Calculations on monoclinic Ni3 Se1 Te1 (space group No. 11) with r2SCAN+rVV10, for the best-conducting or the mean polarisation (remark: above a zero of ε1 at 2.91 eV that is too damped to count) yield an energy of the lowest plasmon for the best-conducting or the mean polarisation of 18.58 eV.
With r2SCAN, with independent particles, we obtain for Pt5ZnGa2 (space group Cmmm) a film's extinction coefficient k at 365 nm of 2.74 and a film's refractive index n at 365 nm of 2.13.
With anisotropic Eliashberg theory in PBEsol, we obtain for monoclinic C3 Mo2 Ti2 (space group No. 12) a superconducting temperature by anisotropic Eliashberg theory of 0.0 K.
With r2SCANh, we obtain for RbTbO2 (space group R-3m) a static permittivity of 14.
With HSE06, we obtain for chalcopyrite MgSnAs2 (space group I-42d) a calculated band gap of 1.2 eV.
Calculations on the (0001) surface of hexagonal B1 Ba3 O3 Sb1 (space group No. 194) with r2SCAN+rVV10 (remark: may be polar) yield a surface energy of 0.8 J/m².
With r2SCAN, we obtain for trigonal Ir2 Ru1 (space group No. 164) a volume of 14 Å³ per atom.
Calculations on monoclinic K2 O9 Ti4 (space group No. 12) with HSE06 yield a calculated least direct gap of 4.88 eV. Experiment gives it a band gap of 3.54 eV (optical absorption edge).
With r2SCAN, we obtain for monoclinic BiScO3 a volume of 14 Å³ per atom. In experiments on BiScO3 (C2), the volume is 13.73 Å³/atom (diffraction).
With HSE06, we obtain for orthorhombic Ge1 N4 Si1 Zn2 (space group No. 31) a volume of 11 Å³ per atom.
Calculations on orthorhombic Nb6 O16 Sr1 (space group No. 38) with G₀W₀@r2SCAN, with spin-orbit coupling where it matters, at 300 K yield a density-of-states mass of the electrons by G0W0 of 1.11 mₑ.
With HSE06+D3, we obtain for trigonal I3 La4 Pt2 (space group No. 164) a net moment of 0.0 μB per atom.